DFT results

## Hf3TaSi8 [C222, No. 21], lattice fixed to that of Ti3TaSi8
MS2 results
theoretical bandgap energy: 0.0 eV

## MoSeTe, free-standing 2D crystal
vdW-DF results
remark: doubtful
ionization energy: 4.8 eV

## calcite (CaCO3)
DFT (PBE) results
theoretical E_g (direct): 5.103 eV

## ScN [Fm-3m], on the lattice of TiN
DFT (PBEsol) results
ν_H: 0.259
longitudinal sound velocity v_l (polycrystalline): 11.98 km/s
polycrystalline shear wave velocity: 6.829 km/s
elastic-constant Debye temperature T_D: 1074 K
measured: unstrained ScN (Fm-3m): Debye temperature = 721 K

## AuAgHg2 [Pmm2, No. 25]
PET-OMAD-S (machine-learned potential) results
V/N: 19 Å3/atom

## GeSSe [P3m1, No. 156]
DFT (LDA) results
softest optical mode frequency at q = 0 (negative if unstable): 125.3 cm-1

## Ba2CuB6O12 [R-3, No. 148]
DFT (PBEsol) results
remark: doubtful
electronic density of states near the Fermi level (within about 0.4 eV): 0.136 states/eV per atom
near-E_F spin polarization: -93.29 %

## ordered Sn0.5Ge0.25Si0.25 [Pmm2, No. 25], under biaxial strain of +3% in the (001) plane, other dimensions fixed
r2SCAN+D3(BJ) results
remark: doubtful
electronic density of states near the Fermi level (within about 0.2 eV): 0.044 states/eV per atom

## Li2PdO2 [Immm], -1.5% uniaxial strain along [010]
DFT (PBEsol) results
softest optical mode frequency at q = 0 (negative if unstable): 213.9 cm-1
mean high-frequency relative permittivity: 5.506

## calcite-type FeBO3 [R-3c]
DFT (PBE) results
formation energy per atom: -1.8 eV/atom

## SiPb [I-4m2]
SCAN results
electronic density of states near the Fermi level (within about 0.2 eV): 0.430 states/eV per atom
average band velocity magnitude at E_F: 12.76 10⁵ m/s

## Ru11Rh [Amm2, No. 38]
DFT (PBEsol) results
remark: without LO-TO splitting
highest optical phonon frequency at Γ: 272 cm-1

## KTl2AsO4 [I-42m]
DFT (LDA) results
V/N: 18 Å3/atom

## Ge2Sc2Te5 [P3m1, No. 156]
DFT (r2SCAN) results
remark: doubtful: it includes the strain energy of another functional's geometry
formation energy per atom: -0.8 eV/atom

## Ag3Sb [P-6m2, No. 187]
PET-OMAD-S (machine-learned potential) results
V/N: 19 Å3/atom
measured: Ag3Sb (Pmm2): volume = 18.69 Å³/atom (diffraction)

## C11b NbSi2 [I4/mmm, No. 139]
DFT (PBE) results
ρ: 5.569 g/cc
mean distance to the closest neighbouring atom: 2.690 Å
lattice parameter a: 3.282 Å
c-axis lattice parameter: 8.252 Å
mean Nb-site bond distance (CN = 10): 2.712 Å
measured: NbSi2 (P6222): density = 5.7 g/cm³ (X-ray)

## SrScCrO4 [Pnma]
PBE+U results
formation energy per atom: -2.9 eV/atom

## ZrVP [Pnma], -1.5% biaxial strain in the (100) plane
DFT (PBE) results
electronic density of states near the Fermi level (within about 0.4 eV): 0.498 states/eV per atom

## SnS2 [I-42d, No. 122]
r2SCAN+rVV10 results
V/N: 27 Å3/atom

## Li4PtPdF12 [R-3m, No. 166]
PET-MAD-S 1.6 (machine-learned potential) results
softest optical mode frequency at q = 0 (negative if unstable): -142.0 cm-1

## VNbCN [R3m, No. 160]
DFT (PBE) results
electronic density of states near the Fermi level (within about 0.2 eV): 0.441 states/eV per atom
average band velocity magnitude at E_F: 4.476 10⁵ m/s

## TiTaC2 [R-3m, No. 166], lattice fixed to that of HfTaC2
DFT (PBEsol) results
mean distance to the closest neighbouring atom: 2.257 Å
mean Ti-site bond distance (CN = 6): 2.257 Å

## MoS2, free-standing 2D crystal
hybrid DFT (HSE06) results
ionization energy: 6.4 eV

## VGeSi [I4mm, No. 107]
SevenNet-0 (machine-learned potential) results
K_0: 170 GPa

## ordered Hf0.4Zr0.6C [R-3m, No. 166]
PET-OMat-S (machine-learned potential) results
K_0: 225 GPa

## ordered Ta0.5Nb0.5N [P-6, No. 174]
DFT (PBE) results
formation energy per atom: -1.2 eV/atom

## RbLiSO [P3m1, No. 156]
PBE+SOC results
orientationally averaged effective hole mass (harmonic average): 2.511 m0

## PbSnSe2 [R-3m, No. 166]
DFT (r2SCAN) results
softest optical mode frequency at q = 0 (negative if unstable): -31.32 cm-1

## NaAg3Cl4 [P-43m, No. 215]
r2SCAN+D3(BJ) results
V/N: 27 Å3/atom

## PdFe [P-6m2]
revPBE results
electronic density of states near the Fermi level (within about 0.2 eV): 0.913 states/eV per atom
average band velocity magnitude at E_F: 3.499 10⁵ m/s
near-E_F spin polarization: -71.12 %
maximum atom-resolved spin moment: 2.879 μ_B
measured: PdFe (CuAuI type, P4/mmm): ordered moment = 2.85 μB (for Fe)

## L10 MgIn, ε_biax = -1% in the (110) plane
revTPSS results
electronic density of states near the Fermi level (within about 0.2 eV): 0.386 states/eV per atom
average band velocity magnitude at E_F: 13.00 10⁵ m/s
E_strain: 2.045 meV atom⁻¹
average in-plane normal stress (+ tensile, − compressive): -1.067 GPa

## Mg2GeSiN4 [P21]
DFT (PBEsol) results
remark: without LO-TO splitting
highest optical phonon frequency at Γ: 898 cm-1